Task: estimate the HSE06 result for a ZnAgPd3(001) slab (C2/m, monoclinic) (14.1 Å film).
Answer: E_vac − E_F 4.34 eV

Task: estimate the rev-vdW-DF2 result for In substituting for Mg in Mg4CuGa (I422) (1 in 16) (remark: doubtful: it includes the strain energy of another functional's geometry).
Answer: substitutional energy 0.00 eV

Q: What does SCAN0 give for a neutral Se antisite on the S site (Se_S) (site 3 of 4) in SnSSe (P3m1, trigonal) (36-atom cell)?
A: The theoretical widest band gap in the vicinity of the Fermi level is 2.089 eV and the theoretical electronic gap between occupied and empty levels is 2.089 eV.
Experimentally, SnSSe (alloy, P-3m1) has a band gap of 1.59 eV (nanostructure, diffuse reflectance).

Q: What does PBEsol+D3(BJ) give for SrSbAsO6 (P312) (remark: doubtful)?
A: The orientationally averaged effective hole mass (harmonic average) is 4.312 mₑ.